Ge₂HfPd₂Pt [P2/m], +3.6% shear deformation between [100] and [010] by rev-vdW-DF2 => electronic DOS in a window of about ±0.4 eV centered on the Fermi energy 0.557 states/eV per atom
Fe₂MnNi₁₂Pd [R-3m] by PBE => electronic DOS in a window of about ±0.4 eV centered on the Fermi energy 1.030 states/eV per atom, spin polarization near E_F -42.19 %, maximum local spin moment 2.998 μB
CHf₃N₂ [P-3m1] by PW91 => electronic DOS in a window of about ±0.4 eV centered on the Fermi energy 0.241 states/eV per atom
Ni₃RuSi₈ [Cmmm], +1% (001) biaxial strain by LAK => electronic DOS in a window of about ±0.4 eV centered on the Fermi energy 0.205 states/eV per atom
GePd₄Si₃ [Cmc2₁] by PBEsol => electronic DOS in a window of about ±0.4 eV centered on the Fermi energy 0.272 states/eV per atom
Co₆Ge₃HfSi₃ [P-6m2] by PBEsol => electronic DOS in a window of about ±0.4 eV centered on the Fermi energy 0.656 states/eV per atom
HfN₃NbZr [P2₁/m] by PBE => electronic DOS in a window of about ±0.4 eV centered on the Fermi energy 0.338 states/eV per atom
C₇GeSi₈ [P3m1], P = 4 GPa by LDA => electronic DOS in a window of about ±0.4 eV centered on the Fermi energy 0.111 states/eV per atom
Tl6Sb5Bi [P-4m2], on the lattice of In6Sb5Bi by PBEsol (remark: doubtful) => electronic DOS in a window of about ±0.4 eV centered on the Fermi energy 0.186 states/eV per atom
CdMnTe₂ [Pmmm] by PBE (remark: doubtful) => electronic DOS in a window of about ±0.4 eV centered on the Fermi energy 0.224 states/eV per atom
Co₈NbTaTi₂ [R3m], uniaxially strained by +1.5% along [11-20] by PBEsol => electronic DOS in a window of about ±0.4 eV centered on the Fermi energy 1.414 states/eV per atom, ΔE vs. the undeformed cell 2.723 meV per atom, axial stress under uniaxial loading (tensile positive) 4.981 GPa
O₈TaW₃ [Pmmm], biaxially strained by -2.25% in the (100) plane, cell otherwise fixed by PBE => electronic DOS in a window of about ±0.4 eV centered on the Fermi energy 0.391 states/eV per atom, ΔE vs. the undeformed cell 27.45 meV per atom, average in-plane stress (σ_xx + σ_yy)/2 (tensile > 0) -17.54 GPa
potassium tetrafluorocuprate(II) (K₂CuF₄) [I4/mmm] by PBEsol (remark: not the ground state; doubtful) => electronic DOS in a window of about ±0.4 eV centered on the Fermi energy 0.316 states/eV per atom
Sb2PI [P3m1], at 4.5 GPa by r2SCAN+D3(BJ) => electronic DOS in a window of about ±0.4 eV centered on the Fermi energy 0.371 states/eV per atom
ReS₂Se₆W₃ [P3m1] by PBE+D3(BJ) => electronic DOS in a window of about ±0.4 eV centered on the Fermi energy 0.242 states/eV per atom
GeP₈Si₅ [Pm] by PBE => electronic DOS in a window of about ±0.4 eV centered on the Fermi energy 0.133 states/eV per atom
Co4GeSi3 [P21], at 2.5 GPa by PBE => electronic DOS in a window of about ±0.4 eV centered on the Fermi energy 0.387 states/eV per atom
NbSiC2 [P3m1] by PW91 => electronic DOS in a window of about ±0.4 eV centered on the Fermi energy 0.358 states/eV per atom
InAg3O2 [Cmce] by LDA => electronic DOS in a window of about ±0.4 eV centered on the Fermi energy 0.139 states/eV per atom
NiAs-type chromium monotelluride [P6₃/mmc], FM ordering by PBE => electronic DOS in a window of about ±0.4 eV centered on the Fermi energy 0.651 states/eV per atom, spin polarization near E_F 35.33 %, maximum local spin moment 3.154 μB; vs measured: CrTe (NiAs type, P63/mmc): ordered moment = 2.45 μB (for Cr)
Ti2RuAl3 [I-4m2], -1.2% biaxial strain in the (001) plane by r2SCAN => electronic DOS in a window of about ±0.4 eV centered on the Fermi energy 0.484 states/eV per atom
Pt₈SbSc₂Sn [R3m], P = 3 GPa by PBEsol (remark: doubtful: the average over energy may be far from the value at the Fermi level itself, and can even change the other way) => electronic DOS in a window of about ±0.4 eV centered on the Fermi energy 0.464 states/eV per atom
Al₄CHf₈N₃ [P-3m1] by PBEsol => electronic DOS in a window of about ±0.4 eV centered on the Fermi energy 0.340 states/eV per atom
Co₃Ni₂Si₁₀ [C2/m] by r2SCAN => electronic DOS in a window of about ±0.4 eV centered on the Fermi energy 0.193 states/eV per atom
Ta3TiSi8 [C222], +2.4% uniaxial strain along [010], other dimensions held by LDA => electronic DOS in a window of about ±0.4 eV centered on the Fermi energy 0.322 states/eV per atom
ThCr2Si2-type Co₂LaP₂ [I4/mmm], FM ordering by AM05 => electronic DOS in a window of about ±0.4 eV centered on the Fermi energy 0.793 states/eV per atom, spin polarization near E_F 12.95 %, maximum local spin moment 0.325 μB; vs measured: Co2LaP2 (I4/mmm): ordered moment = 0.44 μB (for Co, by neutron diffraction, on a polycrystal)
CaMn4O8 [R-3m], -1% biaxial strain in the (0001) plane by PBE => electronic DOS in a window of about ±0.4 eV centered on the Fermi energy 0.349 states/eV per atom, spin polarization near E_F -99.48 %, maximum local spin moment 2.454 μB
HfMo₂O₈Sn [P-4m2] by PBE => electronic DOS in a window of about ±0.4 eV centered on the Fermi energy 0.085 states/eV per atom, spin polarization near E_F 12.39 %
CrO₂Pd [C2/m], +1.5% (001) biaxial strain by PBE => electronic DOS in a window of about ±0.4 eV centered on the Fermi energy 0.316 states/eV per atom, maximum local spin moment 2.664 μB, ΔE vs. the undeformed cell 3.508 meV per atom, average in-plane stress (σ_xx + σ_yy)/2 (tensile > 0) 3.513 GPa; vs measured: unstrained CrO2Pd (delafossite, R-3m): ordered moment = 2.2 μB (single crystal, for Cr, 2 K, single-crystal neutron diffraction)
Mo₂Ni₃P [P6₃/mmc], biaxially strained by -2.25% in the (10-10) plane, cell otherwise fixed by PBEsol => electronic DOS in a window of about ±0.4 eV centered on the Fermi energy 0.793 states/eV per atom, ΔE vs. the undeformed cell 27.69 meV per atom, average in-plane stress (σ_xx + σ_yy)/2 (tensile > 0) -17.25 GPa
AlB2As3 [R32] by PBE => electronic DOS in a window of about ±0.4 eV centered on the Fermi energy 0.328 states/eV per atom
CaCdZn₁₀ [P6/mmm], +3.6% strain along [11-20], no Poisson relaxation by PBE => electronic DOS in a window of about ±0.4 eV centered on the Fermi energy 0.374 states/eV per atom, axial stress under uniaxial loading (tensile positive) 1.926 GPa